According to WC, Al3AgMg3Ge2 (P-62m) has a computed Eg of 0.0 eV.
According to DFT (PBEsol), Li2RbCsSe2 (P4mm) has a θD from the mean sound velocity of 197.0 K.
According to MACE-MPA-0 (machine-learned potential), Ru2YSiP (I4mm) has a min. optical phonon freq. at Γ (imag. as negative) of 111.0 1/cm.
According to DFT (PBEsol), AgMgCsTe2 (I-4m2) has a volume of 32 Å³/atom.
At the DFT (PBEsol) level, InB4N4P (R3m) shows a min. optical phonon freq. at Γ (imag. as negative) of 45.80 1/cm.
According to HSEsol, CdZn2Se3 (P31m) (on the lattice of CdZn2S3) has a computed Eg of 2.3 eV.
According to MACE-MPA-0 (machine-learned potential), Sn2Mg2Sr (I4/mmm) has a min. optical phonon freq. at Γ (imag. as negative) of 47.74 1/cm.
According to HSE06 hybrid DFT, AlGaSc2N4 (P4/mmm) (at 5 GPa) has a relative volume variation of -2.090 %.
At the HSE06 hybrid DFT level, SnIrCa (P4/nmm) (at 1.5 GPa) shows an electronic density of states near the Fermi level (within about 0.2 eV) of 0.372 states/eV per atom.
At the DFT (PBEsol) level, Cu3Au5 (P4/mmm) shows a volume of 15 Å³/atom.
At the DFT (PBEsol) level, Zn5Ta (P-62m) (keeping the TaAu5 lattice) shows a product of resistivity and electron mean free path along the c direction of 7.497 10⁻¹⁶ Ω m².
At the HSE06 hybrid DFT level, tetra-auricupride (CuAu) (uniaxially strained by -1% along [100]) (remark: without LO-TO splitting) shows a maximum zone-center phonon frequency (no LO-TO splitting) of 185 1/cm.
According to DFT (PBEsol), Al2K2Se3S (P1) has a ΔHf of -1.1 eV/atom.
According to r2SCAN meta-GGA, Cu2Mo (P6/mmm) has a product of resistivity and electron mean free path along the c direction of 5.726 10⁻¹⁶ Ω m².
Measurements on SnGeS3 (P21/c) find a band gap of 2.23 eV. According to HSE06 hybrid DFT, SnGeS3 (R-3) has a computed minimum direct band gap of 0.916 eV.
According to rSCAN, PbNa2K2O4 (C2/m) (remark: doubtful: it includes the strain energy of another functional's geometry) has a ΔHf of -1.4 eV/atom.
At the GFN1-xTB (tight binding) level, titanium(IV) selenide (R3m) (remark: doubtful: it relaxed to a cell whose proportions differ from the given one's by over 8%) shows a min. optical phonon freq. at Γ (imag. as negative) of 67.78 1/cm.
At the HSE06 hybrid DFT level, SnCa3Se4 (P4/mmm) (at 2 GPa) shows a volume of 26 Å³/atom.
According to HSE06 hybrid DFT, TaW3Se4Te4 (Pmm2) (remark: doubtful: it includes the strain energy of another functional's geometry) has a ΔHf of -0.4 eV/atom.
At the r2SCAN meta-GGA level, Au2CdGeSe2Te2 (Fmm2) (on the lattice of Ag2CdGeSe2Te2) shows a computed Eg of 0.0 eV.
According to DFT (PBEsol), Zr4B2TeSe (P-6m2) has a min. optical phonon freq. at Γ (imag. as negative) of 96.86 1/cm, an ab-plane electron-phonon resistivity at room temperature of 32.58 μΩ-cm, a c-axis electron-phonon resistivity at room temperature of 78.42 μΩ-cm, an electron-phonon mass enhancement parameter λ of 0.492 and an electron mean free path at room temperature of 4.108 nm.
At the r2SCAN meta-GGA level, Mo3V (Fm-3m) (remark: doubtful: two programs disagree under PBEsol) shows an electron-phonon mass enhancement parameter λ of 0.267.
At the rVV10 level, BiNi5Te2 (I4/mmm) shows a min. optical phonon freq. at Γ (imag. as negative) of 52.46 1/cm.
At the DFT-LDA level, PtIr4 (I4/m) shows a volume of 14 Å³/atom.
At the DFT (PBEsol) level, BeCdGe2Bi4 (I-4) shows a volume of 31 Å³/atom.
At the r2SCAN+D3(BJ) level, diarsenic triselenide (C2/m) (uniaxially strained by +1.5% along [100]) (remark: without LO-TO splitting) shows a maximum zone-center phonon frequency (no LO-TO splitting) of 252 1/cm.
At the vdW-DF level, SnScLa2N (P4/mmm) shows a ΔHf of -1.1 eV/atom.
According to DD-r2SCANH, SnHfO4 (Cmmm) (-4.5% equibiaxial strain in (001)) has a computed Eg of 5.4 eV.
According to DFT (PBEsol), AlAg6Cd (P4/mmm) has an electronic density of states near the Fermi level (within about 0.2 eV) of 0.278 states/eV per atom, a VRH shear modulus G of 31.10 GPa, a VRH Young's modulus of 85.49 GPa, an elastic constant C11 of 160.2 GPa, an elastic constant C12 of 74.93 GPa and an elastic constant C13 of 104.4 GPa.
At the PET-OMAD-S (machine-learned potential) level, AlAgCu2S4 (I-42m) (remark: without LO-TO splitting) shows a maximum zone-center phonon frequency (no LO-TO splitting) of 433 1/cm.
According to PET-MAD-S 1.6 (machine-learned potential), Co2SbAsS2 (P21) has a volume of 16 Å³/atom.
At the BEEF-vdW level, AuAg3La2Si4 (C222) (at 1.5 GPa) shows a volume of 20 Å³/atom.